{"compound": "CuHgMn2O6", "space_group": "No. 12", "method": "r²SCAN+U", "shear modulus [GPa]": 34, "Young's modulus [GPa]": 83}
{"compound": "NdFeO3", "space_group": "Pnma", "method": "r2SCAN meta-GGA", "free path beyond which half of the heat is carried at 300 K by the Boltzmann equation in r2SCAN [nm]": 45.7, "share of the heat-carrying phonons' scattering that is by four-phonon collisions at 300 K by the Boltzmann equation in r2SCAN [%]": 6.5}
{"compound": "Ho2Mg3Ni2 (101)", "space_group": "No. 65", "system": "non-spin-polarized", "method": "r2SCAN meta-GGA", "work function [eV]": 3.6}
{"compound": "Ca4Fe9O17", "space_group": "No. 1", "method": "r²SCAN+U", "shear modulus [GPa]": 58, "Young's modulus [GPa]": 153}
{"compound": "kyawthuite (BiSbO4)", "space_group": "No. 15", "system": "temperature: 300", "method": "HSE06 hybrid DFT", "lattice thermal conductivity in its best direction at 300 K by the Boltzmann equation in HSE06 [W/(m K)]": 10.71, "mean lattice thermal conductivity with one isotope of each element at 300 K by the Boltzmann equation in HSE06 [W/(m K)]": 7.79, "share of the heat-carrying phonons' scattering that is by four-phonon collisions at 300 K by the Boltzmann equation in HSE06 [%]": 9.2, "free path beyond which half of the heat is carried at 300 K by the Boltzmann equation in HSE06 [nm]": 31.7, "lattice thermal conductivity along a at 300 K by the Boltzmann equation in HSE06 [W/(m K)]": 8.24, "lattice thermal conductivity along b at 300 K by the Boltzmann equation in HSE06 [W/(m K)]": 6.62}
{"compound": "LuCuS2", "space_group": "No. 156", "method": "r2SCAN meta-GGA", "lattice thermal conductivity in its best direction at 300 K by the Boltzmann equation in r2SCAN [W/(m K)]": 5.99}
{"compound": "V4SiC2", "space_group": "No. 63", "method": "linear response in r²SCAN", "electron-phonon coupling λ": 0.37}
{"compound": "HgZnS2", "space_group": "R3m", "method": "HSE06+D3", "calculated band gap [eV]": 1.5}
{"compound": "ordered Mg0.75Zn0.25S", "space_group": "No. 31", "method": "a calculation of effective masses (r²SCAN on HSE06's structure, without spin-orbit coupling)", "density-of-states mass of the electrons [mₑ]": 0.27, "density-of-states mass of the holes [mₑ]": 1.69, "mean hole mass [mₑ]": 1.31, "electrons' least distance to the next band, among the states near their edge [eV]": 0.86, "electron mass in the lightest direction [mₑ]": 0.26, "electron mass in the heaviest direction [mₑ]": 0.29}
{"compound": "Ca2Ti3O8", "space_group": "No. 12", "method": "r2SCAN meta-GGA", "lattice thermal conductivity in its best direction at 300 K by the Boltzmann equation in r2SCAN [W/(m K)]": 3.33}
{"compound": "La5Si3O13", "space_group": "No. 176", "system": "gap: own, wavelength: 589, thickness: 500", "method": "r2SCAN meta-GGA", "calculated height of the onset of absorption above the band gap [eV]": 0.40, "refractive index at 589 nm": 1.92, "birefringence at 589 nm": 0.324}
{"compound": "SiP4O12", "space_group": "No. 60", "method": "r2SCAN meta-GGA", "volume [Å³ per atom]": 13}
{"compound": "alpha-AgGaO2", "method": "r²SCANh", "volume [Å³ per atom]": 12, "experiment": "AgGaO2 (Pna21): volume = 13.59 Å³/atom (293 K, diffraction)"}
{"compound": "Sc2SiTe", "space_group": "No. 166", "system": "temperature: 300, mass of: Te, mass: 28.1", "method": "Boltzmann equation in r²SCAN+rVV10, with Te's mass set to 28.1", "mean width of the phonons, as a share of their frequency, at 300 K by the Boltzmann equation in r2SCAN, with one element's mass changed [%]": 0.53, "share of the lattice thermal conductivity that is tunnelling between modes at 300 K by the Boltzmann equation in r2SCAN, with one element's mass changed [%]": 0.53, "share of the heat-carrying phonons' scattering that is by four-phonon collisions at 300 K by the Boltzmann equation in r2SCAN, with one element's mass changed [%]": 9.4, "free path beyond which half of the heat is carried at 300 K by the Boltzmann equation in r2SCAN, with one element's mass changed [nm]": 32.5}
{"compound": "BiIn3Te2", "space_group": "No. 139", "method": "r²SCAN+rVV10", "shear modulus [GPa]": 24, "Young's modulus [GPa]": 62}
{"compound": "PbZrO4", "space_group": "No. 88", "method": "r²SCAN+rVV10", "formation energy [eV per atom]": -2.4}
{"compound": "ScZr2Bi", "space_group": "No. 131", "method": "r2SCAN meta-GGA", "remark": "the magnetic order is undecided", "largest atomic moment [μB]": 0.10, "magnetisation [T]": 0.01, "size of the spin polarisation at Fermi level [%]": 3, "lead of parallel spins over the best other order [meV per magnetic atom]": 0.0}
{"compound": "HgCdTeSe", "space_group": "No. 160", "method": "HSE06+D3", "net magnetic moment [μB per atom]": 0.0}
{"compound": "RbGeIO6", "space_group": "No. 149", "method": "r²SCAN+rVV10", "density [g/cm³]": 4.56, "energy above competing phases [meV/atom]": 28, "cohesive energy [eV/atom]": 3.81}
{"compound": "kotoite (Mg3(BO3)2)", "method": "r2SCAN meta-GGA", "density [g/cm³]": 3.10, "energy above competing phases [meV/atom]": -11, "cohesive energy [eV/atom]": 6.03, "experiment": "density = 3.11 g/cm³ (kotoite)"}
{"compound": "ZnTe", "space_group": "F-43m", "method": "r²SCAN+rVV10 with the gap of HSE06, with independent particles", "film's extinction coefficient k at 193 nm": 2.25, "film's refractive index n at 193 nm": 1.96}
{"compound": "MnGe", "space_group": "No. 198", "method": "r2SCAN meta-GGA", "spin polarisation of the current, negative for the minority spin [%]": 0.00, "lowest plasma frequency of any direction [eV]": 2.05, "highest plasma frequency of any direction [eV]": 2.05, "resistivity times mean free path [10⁻¹⁶ Ω m²]": 29.7, "resistivity times mean free path, along the best axis [10⁻¹⁶ Ω m²]": 29.7, "resistivity times mean free path, along the worst axis [10⁻¹⁶ Ω m²]": 29.7}
{"compound": "La3Bi7", "space_group": "No. 65", "method": "r2SCAN meta-GGA", "width of the hyperbolic range of photon energy [eV]": 0.00, "chroma C*": 2, "lightness L*": 81, "redness a*": 0.00, "yellowness b*": -2, "least plasma energy over polarisations [eV]": 3.45}
{"compound": "SiBr2Cl", "space_group": "No. 12", "method": "HSE06 hybrid DFT", "calculated band gap [eV]": 5.5}